First-principles data

AFQMC predicts that MgS [F-43m] has a bulk modulus B of 61 GPa. Experiment gives MgS (Fm-3m) a bulk modulus of 78.9 GPa (powder, high-pressure equation of state).
DFT-r2SCAN predicts that a substitutional Zn impurity at the Ge site (Zn$_{\mathrm{Ge}}$) in hafnium germanate [I4$_{1}$/a] (1 out of 4) has a cell length a of 4.912 angstrom, a c-axis length of 10.45 angstrom, an average distance from the dopant site to its 4 nearest neighbors of 1.912 angstrom and a relative variation of the volume per atom of 1.718 %.
HSE03 predicts that BaAgCuAs2 [P4/nmm] has an electronic density of states near the Fermi level (within about 0.4 eV) of 0.317 states/eV per atom.
DFT-HSE06 gives RbTlO [C2/m] a computed largest gap near E$_{F}$ of 1.953 eV and a computed HOMO-LUMO gap of 1.953 eV.
DFT-r2SCAN gives LaRhGeO(100) [P4/nmm] (film 8.2 angstroms in thickness) an electron affinity of 3.63 eV.
DFT-PBEsol gives YAl2InN4 [P2/m] a polycrystalline shear wave velocity of 4.537 km/s and a Debye temperature from elastic constants of 677.8 K.
LAK gives Rb$_{3}$TaS$_{2}$Se$_{2}$ [Fmm2] a harmonic average of the effective mass of holes over crystal directions of 1.437 m₀.
DFT-r2SCAN gives Lu substituting for Pt (site 2 of 3) in Pt3Al [P4/mbm] (1 in 24) an electronic density of states near the Fermi level (within about 0.4 eV) of 0.419 states/eV per atom.
DFT-r2SCAN predicts that MgMnIn$_{4}$Se$_{5}$S$_{3}$ [P1] has a computed E$_{gap}$ of 0.00 eV.
DFT-r2SCAN gives the (10-10) surface of D019 WIr3 [P63/mmc] (19.0 Å film) a γ$_{surf}$ of 3.20 J m-2.
r²SCAN-L predicts that tavorite LiNiSO$_{4}$F has a largest single-site spin moment (m$_{max}$) of 1.690 Bohr magnetons.
DFT (LDA) gives YPt$_{2}$Al(10-10) [P6$_{3}$/mmc] (film 3.7 angstroms in thickness) (remark: doubtful: it includes the strain energy of another functional's geometry) a γ$_{surf}$ of 2.28 J m-2.
DFT-PBEsol gives the (11-20) surface of Ti3VCN3 [R3m] (4.4 Å film) a vacuum work function of 3.62 eV.
DFT-r2SCAN gives trinickel phosphide [Cmcm] an E$_{f}$ of -0.43 eV atom⁻¹. In the lab, Ni3P (I-4) shows a formation enthalpy of -200.2 kJ/mol (298 K, relative to white phosphorus).
DFT-r2SCAN gives a substitutional Cd impurity at the Sn site (Cd$_{\mathrm{Sn}}$) (10-fold site) in In$_{3}$Au$_{3}$PdSn$_{2}$ [P3m1] (1 out of 8) (remark: doubtful) a substitutional energy of -0.27 eV.
PBEsol+DMFT gives neutral antisite Co on the Cr sublattice (Co$_{\mathrm{Cr}}$) in CrCo$_{3}$ [P6$_{3}$/mmc] (periodic cell with 24 atoms) a maximum long-time d-shell magnetic moment in the paramagnetic phase of 0.780 Bohr magnetons and a largest unscreened (instantaneous) d-shell local moment of 2.065 Bohr magnetons.
DFT-HSE06 gives a neutral missing Al atom (v$_{\mathrm{Al}}$) in Ti$_{3}$Cu$_{2}$Al [P4/mmm] (24-atom supercell, elemental reference states) (remark: doubtful: it includes the strain energy of another functional's geometry) a formation energy of 3.67 eV.
DFT-HSE06 gives CeNi$_{2}$P$_{2}$(100) [I4/mmm] (film 5.8 angstroms in thickness) (remark: doubtful: it includes the strain energy of another functional's geometry) a γ$_{surf}$ of 1.71 J m-2.
rev-vdW-DF2 predicts that a neutral S interstitial (S$_{\mathrm{i}}$) in barium zinc oxysulfide [Pca2$_{1}$] (32-atom supercell, elemental reference states) (remark: doubtful: it includes the strain energy of another functional's geometry) has a formation energy of 0.75 eV.
DFT-r2SCAN gives neutral antisite Mo on the W sublattice (Mo$_{\mathrm{W}}$) (site 1 of 2) in NbW$_{2}$MoTe$_{8}$ [P3m1] (36-atom supercell, elemental reference states) (remark: doubtful: it includes the strain energy of another functional's geometry) a formation energy of -0.67 eV.
MS0 gives Zr2InN [P63/mmc] an electronic density of states near the Fermi level (within about 0.4 eV) of 0.383 states/eV per atom.
vdW-DF2 gives a substitutional Zr impurity at the Cd site (Zr$_{\mathrm{Cd}}$) in chalcopyrite cadmium silicon arsenide (1 out of 8) a substitutional energy of 0.43 eV.
DFT (LDA) predicts that a substitutional Mn impurity at the In site (Mn$_{\mathrm{In}}$) (site 2 of 2) in diindium pentatelluride [P1] (1 out of 8) has a total magnetic moment per cell of 4 Bohr magnetons and a largest single-site spin moment (m$_{max}$) of 4.253 Bohr magnetons.
DFT-r2SCAN predicts that Pd substituting for Pb (site 1 of 2) in Pb3O4 [Pbam] (1 in 12) has a b-axis lattice constant of 9.841 angstrom, a c-axis length of 3.391 angstrom, an average distance from the dopant site to its 6 nearest neighbors of 2.042 angstrom and a relative variation of the volume per atom of -3.482 %.
MACE-MPA-0 (machine-learned potential) predicts that BaPdP [P6$_{3}$/mmc] has a modulus of rigidity (Hill average) of 27.38 GPa, an aggregate Young's modulus Y (VRH) of 72.27 GPa, an elastic stiffness c11 of 118.5 GPa, an elastic stiffness c12 of 63.31 GPa, an elastic stiffness c13 of 40.23 GPa and an elastic stiffness c33 of 90.08 GPa.
DFT-HSE06 gives Hf substituting for Nb in A15 Nb3Si [Pm-3n] (1 in 24) (remark: doubtful: the cells may differ in a second way, such as a distortion that only some of them made, so their differences needn't come from the stated change) a substitutional energy of 0.40 eV.
PET-OMat-S (machine-learned potential) predicts that Mn$_{2}$Fe$_{3}$(100) [C2/m] (film 11.5 angstroms in thickness) has a γ$_{surf}$ of 2.67 J m-2.
MACE-MPA-0 (machine-learned potential) predicts that A15 Mo$_{3}$Pt [Pm-3n] has a modulus of rigidity (Hill average) of 74.83 GPa, an aggregate Young's modulus Y (VRH) of 207.5 GPa, an elastic stiffness c11 of 468.4 GPa, an elastic stiffness c12 of 223.2 GPa, an elastic stiffness c44 of 53.16 GPa and a ν$_{VRH}$ of 0.387.
HISS predicts that HgZn$_{2}$S$_{2}$Se(11-20) [R3m] (film 3.9 angstroms in thickness) has an electron affinity of 3.29 eV.
WC predicts that InAlS$_{2}$ [C2/m] has a computed E$_{gap}$ of 0.00 eV.
PET-MAD-S 1.6 (machine-learned potential) gives a neutral missing Te atom (v$_{\mathrm{Te}}$) (site 1 of 3) in Pb$_{8}$Se$_{3}$Te$_{5}$ [Pmm2] (32-atom supercell, elemental reference states) a formation energy of 2.23 eV.
DFT-PBEsol gives a substitutional Tl impurity at the Cd site (Tl$_{\mathrm{Cd}}$) in orthorhombic perovskite cadmium metastannate (1 out of 8) a substitutional energy of 1.49 eV.